DFT results

crystal & space group & system & method & average volume per atom [Å^3/atom] & measured \\
\hline
Cu2Al2SeSTe2 & C2 & - & DFT (r2SCAN) & 24 & - \\
α-SnS & Pnma & +3% biaxial strain in the (001) plane & hybrid DFT (HSE06) & 26 & unstrained SnS (Pnma): volume = 24.31 Å³/atom (diffraction) \\
Cu$_2$Si & #63 & - & DFT (LDA) & 12 & - \\
LaIrGa$_3$ & #107 & - & MACE-MPA-0 (machine-learned potential) & 20 & - \\
ZrReSn$_2$S$_8$ & #12 & - & HSE12s+SOC & 23 & - \\
CaCdNH & #186 & - & MS-B86bl & 16 & - \\
TaTiMo$_{10}$ & #12 & - & EAM (force field) & 16 & - \\
BeZnSTe & #160 & - & DFT (LDA) & 20 & - \\
CaAl$_2$Bi$_2$ & #166 & - & DFT-PBEsol & 30 & - \\
AlIn$_2$Te$_2$S$_2$ & #8 & - & PET-OMAD-S (machine-learned potential) & 25 & - \\
InAlO$_3$ & #160 & +1% uniaxial strain along [11-20] & r²SCAN+rVV10 & 11 & - \\
WC-type NbN & - & - & OFR2 & 11 & volume = 10.44 Å³/atom (diffraction) \\